Calculated properties

We ran PET-OMat-S (machine-learned potential) on FeAsS (P21/c) and found that its average volume per atom is 14.5 A^3/atom. In the lab, it shows a volume of 14.62 Å³/atom (diffraction).
We ran SevenNet-l3i5 (machine-learned potential) on Ca3As2O8 (R-3m) and found that its average volume per atom is 13.1 A^3/atom.
When Hf4ZrC5 (Immm) is calculated with PET-MAD-S 1.6 (machine-learned potential), the average volume per atom is 12.6 A^3/atom.
We ran MACE-MPA-0 (machine-learned potential) on thortveitite (Sc2Si2O7) (C2/m) and found that its average volume per atom is 11.9 A^3/atom. As measured, Sc2Si2O7 (C2/m) has a volume of 11.47 Å³/atom (diffraction).